BaLaNaS3 (barium lanthanum sodium sulfide) (Cmcm, orthorhombic) | PBE0 | theoretical VBM–CBM gap: 3.7 eV
Ir-Rh compound IrRh3 (P-6m2, hexagonal) | HSE03 | electronic density of states near the Fermi level (within about 0.2 eV): 1.322 states/eV per atom | mean magnitude of the group velocity on the Fermi surface: 4.316 10⁵ m/s
MnAlTe (F-43m), on the lattice of MnRhTe | LDA+SOC | total magnetic moment per atom: 0.9 Bohr magnetons per atom
PtAl4Si (platinum aluminum silicide) (P4/mmm, tetragonal) | AM05 | cell volume per atom: 17 Å3/atom
SrCa2AgN (P4/mmm) | LDA | product of resistivity and electron mean free path along the c direction: 22.03 10⁻¹⁶ Ω m²
MoVS3Se (P3m1, trigonal) | LDA (remark: doubtful) | formation energy: -1.0 eV atom⁻¹
stannite Cu2ZnSiTe4 (I-42m) | HSE06 | formation energy: -0.3 eV atom⁻¹
ordered K2Si0.5Ge0.5As2 (I222, orthorhombic) | PBEsol (remark: without LO-TO splitting) | ω_max(Γ): 375 1/cm
TaAl5 (Cm) | HSE06 (remark: doubtful: it includes the strain energy of another functional's geometry) | formation energy: -0.1 eV atom⁻¹
Ti4AgAl3 (I4/mmm) | r²SCAN | phonon-induced electrical resistivity parallel to the basal plane at 300 K: 22.42 uOhm cm | 300 K lattice-scattering resistivity along c: 104.4 uOhm cm | electron-phonon coupling constant λ: 0.476 | electron mean free path (EMFP) at 300 K: 4.882 nm
chalcopyrite ZnGeAs2 (I-42d, tetragonal) | PET-MAD-S 1.6 (machine-learned potential) | lattice thermal conductivity at 300 K, averaged over x, y and z: 21.38 W/m-K | in-plane (⊥ c) lattice thermal conductivity at 300 K: 21.32 W/m-K | κL along the c axis at 300 K: 21.51 W/m-K | isotopically pure lattice thermal conductivity κ_pure at 300 K, averaged over x, y and z: 22.23 W/m-K; vs expt.: thermal conductivity = 0.11 W/(cm K) (300 K), thermal conductivity = 11.3 W/(m K) (298 K), thermal conductivity = 11 W/(m K) (300 K)
ordered Ga0.25Al0.75As0.5P0.25Sb0.25 (Pm, monoclinic), +1% (001) biaxial strain, out-of-plane dimension fixed | HSE06 | mean nearest-neighbour distance: 2.463 Å | shortest As–neighbor distance in the first coordination shell: 2.467 Å | maximum first-shell As–neighbour separation r_max: 2.527 Å